First-principles data

SnHf2TiO8 (No. 156); PBEsol; volume: 28.1 Å³ per atom
ordered Sc0.5In0.5N (No. 156); PBEsol; volume: 14.5 Å³ per atom
SnPbS2 (No. 123); PBEsol; volume: 24.7 Å³ per atom
Sn4S6TeSe (No. 6); PBE+D3(BJ); volume: 24.3 Å³ per atom
ordered HgS0.5Te0.5 (No. 160); AM05; volume: 30.5 Å³ per atom
Bi3AsAl4O12 (R3m); MACE-MPA-0 (machine-learned potential); volume: 11.8 Å³ per atom
face-centered cubic gold; SevenNet-l3i5 (machine-learned potential); volume: 18.1 Å³ per atom [experimental value: volume 16.96 Å³/atom (diffraction)]
platinum dioxide (No. 186); PET-OMat-S+D3(BJ) (machine-learned potential); volume: 12.0 Å³ per atom
KInS2 (No. 166); PBE; volume: 24.7 Å³ per atom [experimental value: KInS2 (C2/c): volume 27.91 Å³/atom (diffraction)]
La2ScInO6 (No. 14); SevenNet-0 (machine-learned potential); volume: 14.0 Å³ per atom
BC8 silicon; GFN1-xTB (tight binding); volume: 20.2 Å³ per atom [experimental value: volume 18.26 Å³/atom (diffraction)]
BNbO4 (I41/amd); WC; volume: 8.9 Å³ per atom [experimental value: volume 8.81 Å³/atom (diffraction)]
Na12Zn2SeS7 (No. 156); PET-OMat-S (machine-learned potential); volume: 22.3 Å³ per atom
zinc-blende mercury selenide; r²SCAN; volume: 29.7 Å³ per atom [experimental value: volume 28.15 Å³/atom (diffraction)]
TaNb3As3P (No. 1); PBE; volume: 17.3 Å³ per atom
Mg2HfTiO6 (No. 123); PBEsol; volume: 12.1 Å³ per atom